Laves phase CsBi2 [Fd-3m] was studied in HSEsol, where its lattice constant a equals 9.617 Å. Experiment gives CsBi2 (Fd-3m) a = 9.76 Å (C15 Cu2Mg type).
Within HSEsol, tetragonal CsPb$_{2}$Br$_{5}$ is found to have a lattice constant a of 8.379 Å and a lattice constant c of 15.395 Å. In experiments on it, a = 8.493, c = 15.179 Å (layered tetragonal, single crystal, 300 K, single-crystal XRD).
Within HSE06 hybrid DFT, AuTeI [P21/c] is found to have a lattice constant a of 8.034 Å, a lattice constant b of 7.823 Å, a lattice constant c of 7.308 Å and a cell angle β of 106.68 degrees. Experimentally, it has a = 7.313, b = 7.624, c = 7.255 Å (crystal structure determination, on the paper's own axes).
Within BLYP, iridarsenite (IrAs$_{2}$) is found to have a lattice constant a of 6.265 Å, a lattice constant b of 6.251 Å, a lattice constant c of 6.352 Å and a cell angle β of 112.49 degrees. When it is measured, a = 6.055, b = 6.072, c = 6.159 Å (powder, on the paper's own axes).
PrAlO3 [R-3c] was studied in PBE0, where its lattice constant a equals 5.345 Å and its lattice constant c equals 12.964 Å. In experiments on it, a = 5.334, c = 12.97 Å.
Within revPBE+D3, rock-salt SnTe [Fm-3m] is found to have a lattice constant a of 6.267 Å. As measured, it has a = 6.325 Å (NaCl type).
beta-FeSO$_{4}$ was studied in BEEF-vdW, where its lattice constant a equals 8.826 Å, its lattice constant b equals 6.978 Å and its lattice constant c equals 4.889 Å. Experiment gives it a = 8.704, b = 6.801, c = 4.787 Å (293 K, diffraction, on the paper's own axes).
Within RPBE, B2 NiAl is found to have a lattice constant a of 2.916 Å. As measured, it has a = 2.887 Å (298 K).
Within r2SCAN meta-GGA, chalcanthite (CuSO$_{4}$·5H$_{2}$O) is found to have a lattice constant a of 5.956 Å, a lattice constant b of 6.024 Å, a lattice constant c of 10.683 Å, a cell angle α of 77.43 degrees and a cell angle β of 82.29 degrees. Measurements on CuSO4·5H2O (P-1) find a = 5.968, b = 6.096, c = 10.637 Å (single crystal, 100 K, single-crystal X-ray diffraction, on the paper's own axes).
cubic Heusler Ni$_{2}$MnGa was studied in HSE06+D3, where its lattice constant a equals 5.781 Å. In experiments on Ni2MnGa (Fm-3m), a = 5.822 Å (L2_1, high-temperature cubic austenite).
hcp Sc was studied in optB88-vdW, where its lattice constant a equals 3.293 Å and its lattice constant c equals 5.094 Å. Measurements on it find a = 3.31, c = 5.28 Å (hexagonal).
Within DFT (PBEsol), hexagonal Laves phase NbFe$_{2}$ is found to have a lattice constant a of 4.706 Å and a lattice constant c of 7.738 Å. In experiments on it, a = 4.843, c = 7.9 Å (300 K, powder XRD).